First-principles data

| Crystal | Symmetry | System | Functional | Remark | Valence band maximum below the vacuum level [eV] | measured |
|---|---|---|---|---|---|---|
| rutile germanium dioxide(1 0 0) surface | - | t_film = 13.3 Å | HSE06@PBE | - | 9.78 | - |
| SSeTe₄Y₄(1 0 0) surface | Imm2, orthorhombic | t_film = 6.7 Å | LDA | - | 3.89 | - |
| AuI₄Tl | P2₁/c, monoclinic | isolated sheet, 2L | LDA | - | 6.01 | - |
| cubic tin telluride(0 0 1) surface | - | t_film = 6.3 Å | PBEsol | - | 3.91 | - |
| CsInTe₃(0 1 0) surface | P2₁/c, monoclinic | t_film = 19.9 Å | PBE | - | 4.26 | - |
| HfZrO4 | Pmmn | (100) surface, 3.6 Å film | PBE | - | 6.35 | - |
| GaAlP2 | R3m | (11-20) surface, 3.9 Å film | PBE | - | 5.86 | - |
| wakefieldite (yttrium orthovanadate) | - | (1 0 0) surface plane, t_film = 10.7 Å | PBE+U | - | 7.26 | - |
| GeSb2Te4 | R3m | sheet, 2 layers | r2SCAN | doubtful | 4.19 | - |
| alpha-SnO | P4/nmm | sheet, 5 layers | PBE+D3 | - | 4.18 | SnO (P4/nmm): ionisation energy = 4.65 eV (film, p-type, measured in air, photoelectron spectroscopy in air) |
| SiC | P-6m2 | (11-20) surface, 7.7 Å film | HSE03 | - | 5.57 | SiC (cubic, F-43m): ionisation energy = 7 eV (photoemission threshold) |
| ordered CdSe₀.₅Te₀.₅(112̄0) surface | P3m1, trigonal | t_film = 13.3 Å | LDA | - | 5.51 | - |
| zinc-blende ZnS | F-43m | (110) surface, 5.8 Å film | LDA | - | 6.27 | ionisation energy = 7.5 eV ((110) face, photoemission) |
| ordered Cd₀.₅Hg₀.₅S(112̄0) surface | P3m1, trigonal | t_film = 8.3 Å | HSE06 | - | 6.50 | - |
| Ge2SeTe | P21/m | sheet, 1 layer | HSE06@PBE | - | 4.37 | - |
| CdZnSSe | P3m1 | (11-20) surface, 8.2 Å film | PBE0@PBE | - | 7.07 | - |